Computed values

According to r2SCAN, SrRhAl5 (P4/mmm, No. 123) has a V/N of 19.3 Å³/atom. According to r2SCAN, KLiRu2O8 (C2/m) has a V/N of 15.7 Å³/atom. At the r2SCAN level, Zr2Ti3Rh (R-3m) shows a V/N of 18.3 Å³/atom. At the r2SCAN level, ScMn3Rh3P4 (P-6m2) shows a V/N of 13.9 Å³/atom. According to r2SCAN, Ca3Pd7P2 (Cmmm, No. 65) has a V/N of 17.9 Å³/atom. According to r²SCAN+U, CaPuBr6 (R-3, No. 148) has a V/N of 34.3 Å³/atom. At the r2SCAN level, MnAu (P4/mmm, No. 123) shows a V/N of 16.4 Å³/atom. According to r2SCAN, Ba6Cu2Zn (Immm, No. 71) has a V/N of 41.3 Å³/atom. At the r2SCAN level, Cr2Ni9Al (P4/mmm, No. 123) shows a V/N of 11.0 Å³/atom. According to r2SCAN, Sr2InGa2 (C2/m) has a V/N of 28.3 Å³/atom. According to r²SCAN+rVV10, C8H7IO2Ru (P-1, No. 2) has a V/N of 12.3 Å³/atom. Experimentally, it has a volume of 12.93 Å³/atom (150 K, diffraction). At the r2SCAN level, elpasolite Rb2KCuF6 shows a V/N of 16.8 Å³/atom. According to r²SCAN+U, Ba3Ti2NbO9 (P-3m1) has a V/N of 13.2 Å³/atom. According to r2SCAN, Fe2Se3 (C2/m) has a V/N of 19.7 Å³/atom. At the r²SCAN+rVV10 level, RbTl2IrBr6 (Pmmn, No. 59) shows a V/N of 36.3 Å³/atom. According to r2SCAN, MnAuGa (Immm, No. 71) has a V/N of 16.3 Å³/atom.